* Cs2PbO3 [No. 36]: HSE06@PBE calculated band gap 2.73 eV
* delafossite ScCuO2 [R-3m], -1.2% uniaxial strain along [0001]: PET-OMAD-S (machine-learned potential) volume 12.5 Å³ per atom [experimental value: unstrained ScCuO2 (R-3m): volume 12.75 Å³/atom (diffraction)]
* PtCuAl [No. 156]: GGA-PBE density of states within about 0.2 eV of the Fermi level 0.444 states/eV per atom, mean Fermi velocity 6.919 10⁵ m/s, Drude plasma energy (mean over directions) 6.808 eV, Drude plasma energy (in the basal plane) 6.463 eV, Drude plasma energy (along c) 7.449 eV, resistivity times mean free path, ρλ (mean over directions) 8.473 10⁻¹⁶ Ω m²
* NiSi2 [No. 225]: GGA-PBE bulk modulus 144 GPa
* SnVMoSe6 [P3m1]: LDA largest spin moment on one atom 1.018 μB
* Mn2ReCSn [No. 123], +1% biaxial strain in the (001) plane: MACE-MPA-0 (machine-learned potential) volume 13.1 Å³ per atom
* β-MgPd3 [Pm-3m]: GGA-PBE bulk modulus 128 GPa
* Cr4GaAlC2 [No. 187]: r²SCAN density of states within about 0.2 eV of the Fermi level 0.691 states/eV per atom
* In [No. 221]: GGA-PBEsol density 7.055 g/cm³, mean distance to the nearest neighbour 3.001 Å, lattice constant a 3.001 Å, mean distance from the In site to its 6 nearest neighbours 3.001 Å [experimental value: In (distorted cubic close-packed, I4/mmm): density 7.29 g/cm³ (298 K)]
* WS2 [P63/mmc], +3% biaxial strain in the (0001) plane: GW (G₀W₀@PBE) calculated band gap 1.09 eV [experimental value: unstrained WS2 (P63/mmc): band gap 1.35 eV (indirect, bulk)]
* Li2MnF5 [No. 15], +2% uniaxial strain along [010]: PBEsol+U (remark: not the ground state) largest spin moment on one atom 3.697 μB
* Ti7NbN8 [No. 12], +2% uniaxial strain along [100], other dimensions held: GGA-PBEsol calculated band gap 0.00 eV
* NiMn2Se4 [No. 227]: WC (remark: doubtful) density of states within about 0.4 eV of the Fermi level 0.518 states/eV per atom, spin polarisation near the Fermi level 46.21 %, largest spin moment on one atom 3.433 μB
* Al8C3N4 [No. 166], at 10 GPa: GGA-PBEsol change in volume -4.970 %
* Ca2FeTaO6 [No. 123]: GGA-PBE largest spin moment on one atom 3.054 μB
* Ta7TiC8 [Pmmm]: GGA-PBE density of states within about 0.4 eV of the Fermi level 0.312 states/eV per atom